Simulation summary

1. Mn5Sr5O13 in P4/m, no. 83: r2SCAN+U formation enthalpy -2.59 eV/atom
2. RhScBa3O6 in R-3c, no. 167: r²SCAN formation enthalpy -2.77 eV/atom
3. MoNbSr2O6 in C2/m, no. 12: r2SCAN+U formation enthalpy -3.03 eV/atom
4. CrMn2Se6 in C2/m, no. 12: r2SCAN+rVV10 formation enthalpy -0.68 eV/atom
5. RbUO3Cl in P21/m: r²SCAN formation enthalpy -2.93 eV/atom
6. AgMgF3 in R-3c: r²SCAN formation enthalpy -2.77 eV/atom
7. V4SrO10 in Cm, no. 8: r2SCAN+U formation enthalpy -2.59 eV/atom
8. ZnPdPt2O6 in Cmmm: r²SCAN formation enthalpy -0.86 eV/atom
9. CdCuF4 in I4/mcm, no. 140: r²SCAN formation enthalpy -2.17 eV/atom
10. rock-salt LaSb in Fm-3m: r2SCAN+rVV10 formation enthalpy -1.52 eV/atom; vs expt.: formation enthalpy = -261.1 kJ/mol, or -1.353 eV/atom (300 K, direct-reaction isoperibol calorimetry)
11. InCaBr3 in Cmcm, no. 63: r2SCAN+rVV10 formation enthalpy -1.68 eV/atom
12. NaSmGeO4 in Pnma: r²SCAN formation enthalpy -2.64 eV/atom
13. GeAsS in Pnna, no. 52: r2SCAN+rVV10 formation enthalpy -0.25 eV/atom
14. BaHfAs2O8 in C2/m, no. 12: r²SCAN formation enthalpy -2.42 eV/atom
15. VTa2Mg2O8 in C2/c, no. 15: r2SCAN+U formation enthalpy -3.04 eV/atom
16. thallium arsenic selenide in R3m, no. 160: r2SCAN+rVV10 formation enthalpy -0.37 eV/atom